Simulation summary

Crystal & Symmetry & System & Theory & Remark & Result & experiment \\
\hline
Si2GeO6 & C2 & - & rigid-ion Morse (force field) & without LO-TO splitting & highest zone-center phonon 1049 cm⁻¹ & - \\
In2AlGaO6 & Cm & +1.5% biaxial strain in the (100) plane & GGA-PBEsol & - & energy relative to the unstrained cell 2.920 meV/atom; mean in-plane stress, positive in tension 2.942 GPa & - \\
Mg2ZnO3 & I4/mmm & -0.8% uniaxial strain along [100] & LAK & - & calculated smallest direct gap 4.459 eV & - \\
defect chalcopyrite ZnGa2S4 & I-4 & +2% biaxial strain in the (001) plane, other dimensions held & r²SCAN & - & mean distance to the nearest neighbour 2.305 Å; shortest distance from Ga to its first shell of neighbours 2.293 Å; longest distance from Ga to its first shell of neighbours 2.304 Å & - \\
InTe & - & two-dimensional crystal & PBE+D4 & - & electron effective mass 0.14 electron masses & - \\
rock-salt HfN & Fm-3m & +2.4% biaxial strain in the (111) plane & GGA-PBEsol & - & volume 12 Å³ per atom & unstrained HfN (Fm-3m): volume 11.53 Å³/atom (diffraction) \\
Sr2HfSnO6 & P4/m & - & GGA-PBE & - & static dielectric constant 42 & - \\
MnFeSb & P-62m & - & GGA-PBEsol & - & formation energy 0.2 eV per atom & - \\
trigonal LiNbO3 & - & - & MACE-MPA-0 (machine-learned potential) & - & energy relative to the C2/c structure -32.02 meV/atom & - \\
In2MnSnTe4 & I-42m & +0.8% biaxial strain in the (001) plane & GGA-PBEsol & - & strain normal to the (001) plane -0.583 % & - \\
Ga2AlPAs2 & Pm & - & MACE-MPA-0 (machine-learned potential) & - & shear modulus (Hill average) 38.27 GPa; Young's modulus (Hill average) 98.52 GPa; Poisson's ratio (Hill average) 0.287; Vickers hardness (empirical estimate) 5.779 GPa; longitudinal speed of sound in a polycrystal 5.490 km/s; transverse speed of sound in a polycrystal 3.000 km/s & - \\
Rb2Ag2SiGeO6 & C2 & - & MACE-MPA-0+D3(BJ) (machine-learned potential) & - & lowest optical phonon at the zone centre (negative if imaginary) 21.07 cm⁻¹ & - \\
Nb2TiVS8 & Cm & +3% biaxial strain in the (001) plane & GGA-PBEsol & - & volume 22 Å³ per atom & - \\
Mg2Ni3O8 & P63mc & - & PET-OMAD-S (machine-learned potential) & - & lowest optical phonon at the zone centre (negative if imaginary) 87.63 cm⁻¹ & - \\
LiCuBr2 & P-4m2 & - & PBE+D3(BJ) & - & static dielectric constant 6 & - \\
Al2NP & R3m & +0.75% biaxial strain in the (0001) plane & LAK & - & calculated band gap 0.3 eV & - \\
MgSn3O4 & Cm & -1.2% uniaxial strain along [001] & PBE+D3(BJ) & - & lattice constant b 4.376 Å; lattice constant c 11.36 Å; density 5.830 g/cm³; mean distance to the nearest neighbour 2.097 Å; shortest distance from O to its first shell of neighbours 1.967 Å; longest distance from O to its first shell of neighbours 2.747 Å & - \\
Sc3YGa2N6 & Cm & - & MACE-MPA-0 (machine-learned potential) & - & lowest optical phonon at the zone centre (negative if imaginary) 85.93 cm⁻¹ & - \\
ordered Mo0.75W0.25Se2 & Imm2 & - & PBE+D3(BJ) & - & lattice constant a 3.279 Å; lattice constant b 25.48 Å; lattice constant c 5.680 Å; density 7.723 g/cm³; mean distance to the nearest neighbour 2.529 Å & - \\
In5AlN6 & P3m1 & +1.5% biaxial strain in the (0001) plane, other dimensions held & GGA-PBE & - & energy relative to the unstrained cell 5.677 meV/atom; mean in-plane stress, positive in tension 4.258 GPa & - \\
PdNi2 & Immm & +1.5% uniaxial strain along [001] & GGA-PBE & - & volume 13 Å³ per atom & - \\
GaSb & P63mc & on the lattice of InSb & GGA-PBE & without LO-TO splitting & highest zone-center phonon 162 cm⁻¹ & unstrained GaSb (zinc blende, F-43m): highest zone-centre phonon 225.6 cm⁻¹ (Raman scattering) \\
VMoN2 & P6_3/mmc & -0.8% biaxial strain in the (0001) plane & GGA-PBE & - & lattice constant a 2.772 Å; lattice constant c 11.09 Å; density 7.872 g/cm³; mean distance to the nearest neighbour 2.088 Å; shortest distance from V to its first shell of neighbours 2.058 Å; longest distance from V to its first shell of neighbours 2.058 Å & - \\
zinc-blende InBi & - & -2.4% biaxial strain in the (110) plane, other dimensions held & optB88-vdW & - & energy relative to the unstrained cell 10.42 meV/atom; mean in-plane stress, positive in tension -1.823 GPa & - \\